First-principles data

| Compound | Symmetry | Case | expt. | Functional | Remark | Result |
|---|---|---|---|---|---|---|
| (11-22) caesium sulphide surface | P63/mmc | - | - | r2SCAN+rVV10 | - | surface energy γ 0.15 J/m^2 |
| MgCrF6 | R-3 | - | - | r2SCAN+U | - | calculated bandgap energy 1.04 eV |
| LaGaHf2O6 | Pmc21 | - | - | r2SCAN | - | volume per atom 13.6 Å³ per atom |
| Ag2MgSiTe4 | I-4 | - | - | HSE06 | - | calculated min. direct gap 1.78 eV |
| BaFe2GeSe6 | P4/mbm | - | - | r2SCAN | - | total magnetic moment per atom 0.00 μB/atom |
| fluorite calcium difluoride | - | vacant F site | - | the study of a defect (r2SCAN, against HSE06's band edges) | - | ΔE_f of the defect at midgap under optimal growth conditions for its formation -2.04 eV |
| germanium(IV) nitride | Imma | - | - | DD-r2SCANH with spin-orbit coupling | - | calculated bandgap energy 2.34 eV |
| Mn3BC | Cmcm | - | - | r2SCAN | - | maximum atomic magnetic moment μ_max 2.56 μB; μ_0M 1.79 T; abs(P(E_F)) 28 %; magnetic energy difference ΔE = E_other − E_FM (lowest-energy other order) 38.2 meV per magnetic atom |
| Cu4Bi2O | P-1 | - | - | r2SCAN+rVV10 | - | mass per unit volume 9.29 g cm⁻³; formation energy with respect to competing phases 69 meV atom⁻¹; atomization energy per atom 3.75 eV per atom; D(E_F) 0.21 per eV per atom |
| BaCr2Te4 | Pnma | - | - | r2SCAN | - | total magnetic moment per atom 0.00 μB/atom |
| Zr3PtB3 | P2/m | - | - | r2SCAN | the magnetic order is undecided | maximum atomic magnetic moment μ_max 0.03 μB; μ_0M 0.01 T; abs(P(E_F)) 6 %; magnetic energy difference ΔE = E_other − E_FM (lowest-energy other order) 0.0 meV per magnetic atom |
| MgZnHfGeO6 | P21/c | no spin | - | r2SCAN | - | formation enthalpy -2.55 eV per atom |
| zinc silicon diphosphide | P-4m2 | - | ZnSiP2 (I-42d): formation enthalpy -123.9 kJ/mol, or -0.321 eV/atom | LAK | - | formation enthalpy -0.39 eV per atom |
| Mo2Ni3Si | P63/mmc | - | - | r2SCAN | - | compression modulus 263 GPa |
| ZnSiO2 | Ima2 | - | - | r2SCAN | - | total magnetic moment per atom 0.00 μB/atom |
| distrontium germanide | Fm-3m | - | - | AFQMC on the volume (against r2SCAN) | - | relative AFQMC correction to the equilibrium volume -1.6 % |
| aluminum orthophosphate | P21/c | - | AlPO4 (α-quartz type, P3121): shear modulus 33.02 GPa (298 K, Hill average from single-crystal constants, ultrasonic pulse) | r2SCAN | - | rigidity modulus 46 GPa; Young's modulus E 116 GPa |
| La3CuO5 | P21/m | - | - | r2SCAN | - | mass per unit volume 5.74 g cm⁻³; formation energy with respect to competing phases 94 meV atom⁻¹; atomization energy per atom 6.40 eV per atom |
| AuNbN2 | R-3m | - | - | HSE06 | - | calculated min. direct gap 0.71 eV |
| rhodium(IV) oxide | P-3m1 | - | - | r2SCAN | the magnetic order is undecided | total magnetic moment per atom 0.00 μB/atom |
| LiBi2VO6 | Cc | - | - | r2SCAN+rVV10 | - | formation enthalpy -1.97 eV per atom |
| caesium iodate | P21/m | - | CsIO3 (R3m): volume 20.37 Å³/atom (296 K, diffraction) | r2SCANh | - | volume per atom 23.6 Å³ per atom |
| molybdenum(V) oxide | P-1 | - | - | r2SCAN+U | - | calculated bandgap energy 1.21 eV |
| SnS3 | P1 | - | - | r2SCAN+rVV10 | - | volume per atom 24.6 Å³ per atom |